DFT results

CaC2-type BaO2
functional: PBE
volume per atom: 17.0 Å^3/atom
observed: volume = 16.33 Å³/atom (diffraction)

HfZr2TiO8 (P-4m2)
functional: MACE-MPA-0 (machine-learned potential)
volume per atom: 11.3 Å^3/atom

cubic ZrO2, at p = 7.5 GPa
functional: PBEsol
volume per atom: 10.5 Å^3/atom
observed: ZrO2 (Fm-3m) at ambient pressure: volume = 10.99 Å³/atom (diffraction)

α-Si3N4, -1% isotropic strain within the (0001) plane
functional: PBE
volume per atom: 10.5 Å^3/atom
observed: unstrained Si3N4 (P31c): volume = 10.49 Å³/atom (diffraction)

Mn4N (Pm-3m, No. 221)
functional: PBEsol
remark: doubtful
volume per atom: 10.0 Å^3/atom
observed: volume = 11.57 Å³/atom (diffraction)

Hf6TaC7 (R-3m)
functional: SevenNet-0 (machine-learned potential)
volume per atom: 12.4 Å^3/atom

TiCrP (P-62m), at 20 GPa
functional: r²SCAN
volume per atom: 11.7 Å^3/atom
observed: TiCrP (P-62m) at ambient pressure: volume = 12.96 Å³/atom (diffraction)

Li2IrOsO6 (R-3, No. 148), -3% isotropic strain within the (0001) plane
functional: PBE
volume per atom: 9.8 Å^3/atom